Computed values

Crystal  Symmetry  System  Functional  Remark  Result  expt.
V$_3$IrB$_4$  P-6m2, hexagonal  -  r²SCAN  -  mass per unit volume 8.62 g cm⁻³; formation energy with respect to competing phases 98 meV per atom; cohesive energy of the solid 6.44 eV per atom; N(E$_F$) 0.43 per eV per atom  -
CdGa$_2$Ge$_2$Te$_2$I$_2$  P-3m1, trigonal  -  r²SCAN+D4  -  total magnetic moment per atom 0.00 μ_B/atom  -
Y$_2$TiSiO$_7$  P2$_1$, monoclinic  -  r²SCAN  -  formation energy from the elements -3.54 eV per atom  -
NbMoC$_2$  P6$_3$/mmc, hexagonal  -  r²SCAN  -  total magnetic moment per atom 0.00 μ_B/atom  -
Na$_2$PtS$_2$  Cmc2$_1$, orthorhombic  temperature: 300  Boltzmann equation in PET-MAD, on a structure that the potential relaxed and DFT didn't  -  average phonon thermal conductivity at 300 K from Boltzmann transport with an ML potential 2.39 W m⁻¹ K⁻¹; κ$_L$ along the highest-κ$_L$ direction (BTE, MLIP, 300 K) 5.43 W m⁻¹ K⁻¹; lattice thermal conductivity along the least conductive direction at 300 K (BTE, machine-learned potential) 0.76 W m⁻¹ K⁻¹; κ$_{ph}$ anisotropy ratio (max/min, 300 K, MLFF + BTE) 7.18; κ$_L$,avg (300 K, isotopically pure, BTE, MLIP) 2.40 W m⁻¹ K⁻¹; MLIP-BTE average phonon linewidth normalized by frequency at 300 K 3.9 %  -
Sr$_2$PdH$_4$  Pnma, orthorhombic  temperature: 600, bands: hse06, doping: 21  Boltzmann transport at a constant relaxation time (r²SCAN's bands fitted to HSE06's, with spin-orbit coupling)  -  Seebeck coefficient at 600 K and a hole concentration of 10²¹ cm⁻³ in the constant relaxation time approximation 100 μV K⁻¹; conductivity effective mass m*$_c$ at 600 K for a hole concentration of 10²¹ cm⁻³ 1.80 mₑ; Fermi surface complexity factor at a hole concentration of 10²¹ cm⁻³ and 600 K 1.0; (S²σ)_max for hole doping (CRTA, τ = 10 fs, T = 600 K) 18.4 μW/(cm K²); maximum p-type power factor along the best axis at 600 K (τ = 10 fs) 24.8 μW/(cm K²); p-type PF_best/PF_worst at 600 K and the optimal doping for the best axis 2.1  -
Ba$_2$Se$_3$S  Fmm2, orthorhombic  -  r²SCAN+rVV10  -  mass per unit volume 4.99 g cm⁻³; cohesive energy of the solid 4.24 eV per atom  -
Na5Li2P5O16  Cc  -  r²SCAN+rVV10  -  formation energy from the elements -2.44 eV per atom  -
GaAl  P4/nmm, tetragonal  -  GGA-PBEsol  -  mass per unit volume 4.77 g cm⁻³; N(E$_F$) 0.38 per eV per atom  -
ThZnGa  Immm, orthorhombic  -  r²SCAN+rVV10  -  maximum atomic magnetic moment μ$_{max}$ 0.08 μ_B; J$_s$ 0.05 T; absolute DOS spin polarization at E$_F$ 12 %  -
Cu4TiS4  P-43m  -  r²SCAN  -  calculated energy band gap 1.64 eV  -
CsBeBr3  P63/mmc  -  r²SCAN+rVV10  -  average volume per atom 32.5 Å³ per atom  -
PdSbAs  P2$_1$3, cubic  -  r²SCAN, for the best-conducting or the mean polarisation  -  energy ħω_pl of the lowest plasma resonance (highest-conductivity or mean polarisation) 17.79 eV  -
Cs$_2$MgMnCl$_6$  Fm-3m, cubic  -  r²SCAN+rVV10  -  formation energy from the elements -2.18 eV per atom  -
CaIn$_4$Pb$_4$  I4/mmm, tetragonal  -  r²SCAN  -  average volume per atom 29.0 Å³ per atom  -
HgGa$_2$Te$_4$ (mercury gallium telluride)  Cmc2$_1$, orthorhombic  -  r²SCAN  -  total magnetic moment per atom 0.00 μ_B/atom  -
AgPbBr$_3$  R3c, rhombohedral  -  r²SCAN  -  optical permittivity ε$_{opt}$ 4.86  -
Ti$_3$Fe$_3$BP$_2$  P-62m, hexagonal  -  r²SCAN  -  formation energy from the elements -0.88 eV per atom  -
LaDyAl$_2$O$_6$  R32, rhombohedral  -  r²SCAN  -  mass per unit volume 7.13 g cm⁻³; formation energy with respect to competing phases 32 meV per atom  -
Ta2CuZn3  R-3m  -  r²SCAN  -  mass per unit volume 12.05 g cm⁻³; cohesive energy of the solid 4.15 eV per atom; N(E$_F$) 0.473 per eV per atom  -
LiIrGa$_2$  P4/mmm, tetragonal  -  r²SCAN  -  average volume per atom 13.9 Å³ per atom  LiIrGa2 (Fm-3m): volume 13.53 Å³/atom (diffraction)
BaNiF$_6$ (barium hexafluoronickelate(IV))  R-3, rhombohedral  temperature: 300  Boltzmann equation in r²SCAN  -  orientation-averaged phonon thermal conductivity at 300 K from r²SCAN Boltzmann transport calculations 3.23 W m⁻¹ K⁻¹; coherence fraction κ$_C$/(κ$_P$ + κ$_C$) at 300 K from r2SCAN BTE calculations 5 %  -
Ra$_2$PbF$_6$  Imm2, orthorhombic  -  HSE  without LO-TO splitting  highest optical phonon frequency at Γ 303 cm⁻¹  -
Sr$_2$N (strontium subnitride)  P-3m1, trigonal  -  GGA-PBEsol  -  resistivity of a square wire of width 8 nm at 300 K 30.2 uOhm cm  -
CsGaTe2  C2/c  -  r²SCAN  -  electronic contribution to the dielectric constant from r2SCAN 5.23  -
KBrO$_3$ (potassium bromate)  R3m, rhombohedral  -  r²SCAN, for one domain at 0 K  -  magnitude of the longitudinal piezoelectric coefficient d$_{33}$ along c 44.7 pC/N  -
Ca$_3$Ag$_3$TlP$_2$  P-62m, hexagonal  -  GGA-PBEsol  -  average volume per atom 20.7 Å³ per atom  -
Ni2CuAgSn4  P-3m1  -  r²SCAN  -  total magnetic moment per atom 0.00 μ_B/atom  -
NaBa₄TlN₂  Amm2  -  r²SCAN+rVV10  -  total magnetic moment per atom 0.00 μ_B/atom  -
6H-PbI2  P3m1  -  r²SCAN+rVV10  -  static dielectric constant ε$_0$ 16.4  PbI2 (P-3m1): static permittivity 20.8
thortveitite-type calcium pyroarsenate  -  -  r²SCAN  -  mass per unit volume 3.59 g cm⁻³; formation energy with respect to competing phases 9 meV per atom; cohesive energy of the solid 4.98 eV per atom  -
beta-diindium triselenide  R-3m, rhombohedral  -  r²SCAN+rVV10 with independent particles and r²SCAN+rVV10's gap, where absorption reaches 1 per μm  by direct transitions alone, 0.62 eV above the indirect gap  photon energy at which the absorption coefficient reaches 1 μm⁻¹ 0.89 eV  -